Compound & Space group & Case & Method & Remark & Result & experimental value \\
\hline
In$_2$PdSr$_2$ & - & (001) slab, ~11 Å thick, indexed on the ordered crystal's axes, outermost In replaced by Ga & hybrid DFT (HSE06) & - & density of states within about 0.2 eV of the Fermi level 0.536 states/eV per atom & - \\
C$_7$Ta$_6$W & C2/m, monoclinic & neutral W-on-Ta antisite defect (site 1 of 3), 56-atom cell, chemical potentials of the pure elements & MACE-MPA-0 (machine-learned potential) & - & formation energy 1.64 eV & - \\
SiSn & I2$_1$3, cubic & - & MGGAC & - & density of states within about 0.2 eV of the Fermi level 0.220 states/eV per atom & - \\
CdPb$_3$Se$_6$Sn$_2$ & P1, triclinic & Bi atom occupying a Pb lattice site (site 1 of 3), 1/6 substitution & DFT-PBEsol & doubtful & substitution energy 0.71 eV & - \\
orthorhombic B$_2$Ru & - & Ge atom occupying a Ru lattice site, 1/8 substitution & DFT (r2SCAN) & - & density of states within about 0.4 eV of the Fermi level 0.264 states/eV per atom & - \\
W3SnS7Se & P3m1 & As substituting for S (site 7 of 7), 1 in 21 & PET-OMAD-S (machine-learned potential) & doubtful: it includes the strain energy of another functional's geometry & substitution energy 1.57 eV & - \\
HfSnS3Se & P-1 & Br substituting for Se, 1 in 4 & r2SCAN+D3(BJ) & - & substitution energy -0.07 eV & - \\
CaO$_3$Sn & P2$_1$/c, monoclinic & N atom occupying an O lattice site (next to 1 Sn), 1/24 substitution & DFT (LDA) & doubtful & calculated widest gap near the Fermi level 1.045 eV & undoped CaO3Sn (Pnma): band gap 4.6 eV (powder, diffuse reflectance) \\
SnPSe3 & P21/c & Te substituting for Se (site 2 of 3), 1 in 24 & DFT (r2SCAN) & - & lattice constant a 7.245 Å; lattice constant b 7.731 Å; lattice constant c 12.19 Å; mean distance from the doped site to its nearest neighbour 2.443 Å; change in volume per atom 0.896 % & - \\
Li$_2$Na$_2$OS$_3$Zr & Cm, monoclinic & - & DFT (r2SCAN) & - & formation energy -1.86 eV per atom & - \\
LaSe2 & C2/m & neutral F interstitial, 24-atom cell, Se-rich & DFT (r2SCAN) & - & formation energy -2.28 eV & - \\
ordered Rb$_{1.5}$K$_{0.5}$S & P$\bar{4}$m2, #115 & Bi replacing S, site fraction 1/8 & hybrid DFT (HSE06) & - & calculated gap between filled and empty levels 0.893 eV; net spin moment of the cell 1 μB; largest spin moment on one atom 0.603 μB & - \\